Formula & Space group & Case & Functional & Remark & Result & experiment \\
\hline
Al$_5$P$_2$Sb$_3$ & Imm2, #44 & - & DFT (PBEsol) & - & calculated band gap E$_g$ 0.61 eV & - \\
ZnKP & P6$_3$/mmc, #194 & (11$\bar{2}$0) slab, film thickness 10.1 Å & rVV10 & - & calculated band gap E$_g$ 1.01 eV & - \\
ZrHf$_4$C$_2$N$_3$ & I4mm, #107 & (110) slab, film thickness 9.1 Å & DFT (r2SCAN) & - & specific surface energy 1.60 J m-2 & - \\
Ni$_4$La$_2$MgSb$_3$ & P$\bar{4}$m2, #115 & neutral Mg antisite on the Sb site (Mg$_{Sb}$) (5-fold site), 30-atom host supercell, chemical potentials taken from the elemental phases & DFT (r2SCAN) & - & energy of formation 2.31 eV & - \\
Al$_3$InAs$_3$Sb & P3m1, #156 & - & PET-OMat-S (machine-learned potential) & - & wavenumber of the lowest-lying optical phonon at the Brillouin zone centre (negative if imaginary) 41.34 cm-1 & - \\
Zn$_3$Rh$_4$Sb & I4/mmm, #139 & neutral Zn antisite on the Sb site (Zn$_{Sb}$), 32-atom simulation cell & DFT (r2SCAN) & - & mean outward relaxation of the nearest neighbours around the defect -0.011 Å; largest displacement magnitude among host-lattice atoms 0.089 Å & - \\
Al4Ti3C6 & R-3m & Hf substituting for Ti (site 2 of 2), 1 in 12 & DFT (r2SCAN) & - & density of electronic states g(E) within roughly 0.4 eV on either side of the Fermi level 0.153 states/eV per atom & - \\
B-Ta$_2$O$_5$ & C2/c, #15 & Ge incorporated on the Ta sublattice (Ge$_{Ta}$), sublattice concentration 1/8 & DFT (PBEsol) & - & net magnetic moment of the simulation cell (spin only) 0.993 μ_B; highest spin magnetic moment among all atomic sites 0.307 μ_B & - \\
Tl$_2$Li$_3$Br$_5$ & C2/m, #12 & (010) slab, film thickness 8.3 Å & hybrid DFT (HSE06) & - & calculated direct band gap 4.524 eV & - \\
zinc blende LiBr & - & I incorporated on the Br sublattice (I$_{Br}$), sublattice concentration 1/27 & evGW0@r2SCAN & - & calculated widest band gap in the vicinity of the Fermi level 7.356 eV; calculated ε(lowest unoccupied) − ε(highest occupied) 7.356 eV & undoped LiBr (Fm-3m): band gap 7.6 eV \\
Sc5Se4S & I4/m & - & PET-MAD-S 1.6 (machine-learned potential) & - & isotropic shear modulus μ (Hill approximation) 46.32 GPa; VRH-averaged elastic modulus E 118.3 GPa; elastic stiffness constant C$_{11}$ 180.9 GPa; elastic stiffness constant C$_{12}$ 52.06 GPa; elastic stiffness constant C$_{13}$ 30.06 GPa; elastic stiffness constant C$_{33}$ 211.2 GPa & - \\
Sc$_2$AsSb & C2/m, #12 & - & rev-vdW-DF2 & - & calculated band gap E$_g$ 0.00 eV & - \\
Mg$_2$SrI$_6$ & C2/m, #12 & atomically thin sheet, 1L nanosheet & DFT (LDA) & - & EA 2.88 eV & - \\
Li$_3$Cs$_2$At$_5$ & C2/m, #12 & (010) slab, film thickness 9.6 Å & hybrid DFT (HSE06) & - & calculated direct band gap 3.891 eV & - \\
SnSc$_2$MgO$_6$ & R3, #146 & Ag incorporated on the Mg sublattice (Ag$_{Mg}$), sublattice concentration 1/4 & DFT (LDA) & doubtful: it includes the strain energy of another functional's geometry & ΔE$_{sub}$ 6.80 eV & - \\
In$_2$Pt$_3$ & P6$_3$/mmc, #194 & Si incorporated on the In sublattice (Si$_{In}$) (site 3 of 3), sublattice concentration 1/16 & DFT (PBEsol) & - & density of electronic states g(E) within roughly 0.4 eV on either side of the Fermi level 0.222 states/eV per atom & - \\